First-principles data

HSEsol gives the Sb2SSeTe(010) surface (space group #11) (film thickness 6.1 Å) (remark: doubtful: the cell's symmetry or starting geometry may have kept it from a lower structure) an ionization potential (IP) of 4.95 eV.
DFT-PBEsol gives an iron-on-molybdenum substitution (next to 3 S, 2 Se and 1 Te) in a sheet of ordered MoSSe0.5Te0.5 (x_Fe = 8.33%) (remark: doubtful) an ionization potential (IP) of 4.19 eV.
PBEsol+D3(BJ) predicts that a sheet of GeAsSe (space group #52) (layer number N = 1) has an ionization potential (IP) of 5.43 eV.
DFT (LDA) predicts that the (100) surface of HgSO4 (mercuric sulfate) (space group #31) (film thickness 16.4 Å) has an ionization potential (IP) of 7.76 eV.
DFT (r2SCAN) gives the MgPbS2(010) surface (space group #59) (film thickness 8.5 Å) an ionization potential (IP) of 4.67 eV.
rev-vdW-DF2 predicts that a sheet of Ge2SSe (space group Pmc21) (1 layer) has an ionization potential (IP) of 4.80 eV. Measurements on Ge2SSe (alloy, Pnma) find an ionisation energy of 5.6 eV (XPS).
HSE06@PBE predicts that a sheet of alpha-As2Te3 (space group C2/m) (2 layers) has an ionization potential (IP) of 4.91 eV.
hybrid DFT (HSE06) gives a sheet of tetradymite-type Sb2SeTe2 (space group R-3m) (1 layer) an ionization potential (IP) of 5.12 eV.
HSE06@PBE predicts that the γ-tellurium dioxide(001) surface (film thickness 13.2 Å) has an ionization potential (IP) of 7.82 eV.
DFT-PBE predicts that the (11-20) surface of AgCuBr2 (space group R3m) (6.3 Å film) has an ionization potential (IP) of 5.59 eV.
DFT-PBE predicts that the (110) surface of InTe (indium monotelluride) (space group #12) (film thickness 16.6 Å) has an ionization potential (IP) of 5.12 eV.
DFT-PBE predicts that the Li3Ga2AlO6(010) surface (space group #12) (film thickness 13.0 Å) has an ionization potential (IP) of 5.70 eV.
DFT (r2SCAN) predicts that a (001) film of OsSe2 (osmium diselenide) (with a thickness of about 9 Å) has an ionization potential (IP) of 4.91 eV.
DFT (LDA) predicts that the (100) surface of Cd4ZnTe5 (space group Imm2) (9.2 Å film) has an ionization potential (IP) of 5.43 eV.
DFT (LDA) predicts that the (010) surface of MgSc2GeO6 (space group P21/c) (10.6 Å film) has an ionization potential (IP) of 6.54 eV.
HSE06+D3(BJ) predicts that the ordered Sn0.5Ge0.5N(010) surface (space group #46) (film thickness 11.5 Å) has an ionization potential (IP) of 4.79 eV.
DFT (LDA) predicts that a sheet of Sc2Ge2S5 (space group #164) (2L) has an ionization potential (IP) of 6.26 eV.
RPBE gives a sheet of ordered BiSbSe0.5Te2.5 (remark: doubtful) an ionization potential (IP) of 4.98 eV.
DFT (LDA) gives a bromine-on-iodine substitution in a sheet of ZnI2 (zinc iodide) (sublattice concentration 1/24) an ionization potential (IP) of 6.04 eV.
vdW-DF-cx gives a sheet of ordered AlTe0.5Se0.5 (space group #160) (3L) (remark: doubtful) an ionization potential (IP) of 5.13 eV.
HSE06@PBE gives the (100) surface of HfO2 (space group P42/nmc) (3.6 Å film) an ionization potential (IP) of 7.34 eV.
DFT-PBE predicts that the LiAgF2(100) surface (space group #31) (film thickness 6.3 Å) has an ionization potential (IP) of 6.32 eV.
DFT (LDA) gives the Ca4PAsI2(010) surface (space group #12) (film thickness 8.7 Å) an ionization potential (IP) of 3.70 eV.
optB88-vdW gives the (010) surface of In3GaN4 (space group Cm) (8.6 Å film) an ionization potential (IP) of 5.49 eV.
DFT-PBEsol gives the BeZn2SSe2(11-20) surface (space group #156) (film thickness 5.7 Å) an ionization potential (IP) of 5.92 eV.
r2SCAN+D4 predicts that a sheet of ordered In0.75Ga0.25Se0.75S0.25 (space group #8) (layer number N = 1) (remark: doubtful) has an ionization potential (IP) of 6.23 eV.
DFT-PBEsol predicts that the ordered ScTa0.5Nb0.5O4(001) surface (space group #71) (film thickness 6.8 Å) has an ionization potential (IP) of 7.08 eV.
DFT (LDA) predicts that a sheet of Si3H (F substitution at the outermost H sites) has an ionization potential (IP) of 6.61 eV.
HSE06@PBE gives the ordered ZnS0.5Se0.5(11-20) surface (space group #160) (film thickness 3.9 Å) an ionization potential (IP) of 6.68 eV.
DFT-PBE gives the (010) surface of Na2Zn2S3 (space group P21/c) (10.6 Å film) an ionization potential (IP) of 4.97 eV.
PBE+U+D3(BJ) gives the (100) surface of Cu3In2AlO6 (space group C2/m) (21.1 Å film) an ionization potential (IP) of 5.71 eV.
HSE06@PBE gives the (11-20) surface of BaCd2P2 (space group P-3m1) (4.5 Å film) an ionization potential (IP) of 4.34 eV.